Computed values

According to r2SCAN+rVV10, neutral Si on the Ta site (site 2 of 2) in Ta3NbSi4C8 (I-4m2) (32-atom cell) has a density of states within about 0.4 eV of the Fermi level of 0.467 states/eV per atom.

According to DFT-r2SCAN, neutral P on the Mo site in NiMoP2 (P6_3/mmc) (32-atom cell, from the pure elements) has a defect formation energy of 4.03 eV.

According to DFT (LDA), a (110) slab of stishovite (SiO2) (P4_2/mnm) (8.9 Å film) has an electron affinity of 4.61 eV. As measured, SiO2 (amorphous) has an electron affinity of 0.9 eV (298 K).

According to AM05, Mg2AsBr (P-6m2) has a volume of 26.5 Å³/atom.

At the DFT-r2SCAN level, a neutral Pt-on-Ni antisite (site 3 of 3) in PtNi3Si4 (Pm) (32-atom cell, from the pure elements) (remark: doubtful: it includes the strain energy of another functional's geometry) shows a defect formation energy of -0.17 eV.

At the PET-OMat-S (machine-learned potential) level, neutral Li on the Co site (site 1 of 2) in LiCo2 (P6_3/mmc) (36-atom cell, Li-rich) shows a defect formation energy of 0.67 eV.

At the WC level, TaP (110) (I4_1md) (8.2 Å film) (remark: doubtful: it includes the strain energy of another functional's geometry) shows a surface energy of 2.62 J/m2.

At the DFT-r2SCAN level, LaPd2Ga3 (P6/mmm) shows a lattice constant a of 5.431 Å and a lattice constant c of 4.305 Å. Measurements on LaPd2Ga3 (P6/mmm) find a = 5.444, c = 4.276 Å (diffraction).

According to DFT-PBE, chalcopyrite ZnSiP2 has a density of 3.340 g/cm³, a mean distance to the nearest neighbour of 2.298 Å, a lattice constant a of 5.417 Å, a lattice constant c of 10.53 Å and a mean distance from Si to its 4 nearest neighbours of 2.270 Å. In the lab, it shows a density of 3.39 g/cm³ (X-ray) and a = 5.4, c = 10.441 Å (chalcopyrite, 298 K).

At the PET-OMat-S (machine-learned potential) level, ordered Sn0.125Si0.375Ge0.5 (P-43m) shows a shear modulus (Hill average) of 43.74 GPa, a Young's modulus (Hill average) of 106.6 GPa and an energy of mixing from SiGe and SnGe in the F-43m structure of 39.66 meV/atom.

At the PET-OMat-S (machine-learned potential) level, substitutional Cd on the Al site (next to 4 As) in ordered AlP0.5As0.5 (R3m) (1 in 16) shows a substitution energy of 1.50 eV.

According to PET-OMAD-S (machine-learned potential), ordered PbSe0.75S0.25 (Pm-3m) has an elastic Debye temperature of 182.2 K.

At the DFT-r2SCAN level, the (001) surface of rock-salt HfN (Fm-3m) (11.4 Å film) shows a density of states within about 0.2 eV of the Fermi level of 0.287 states/eV per atom.

At the PBEsol+D3(BJ) level, a (110) surface slab of AlSb (about 8 Å thick, with Bi for the outermost Sb) shows a density of states within about 0.2 eV of the Fermi level of 0.352 states/eV per atom.

At the DFT (LDA) level, the (100) surface of orthorhombic MnCoSi (Pnma) (11.4 Å film) shows a work function of 3.99 eV.

According to revPBE, AuCd3 (111) (Pm-3m) (4.9 Å film) has a work function of 3.88 eV.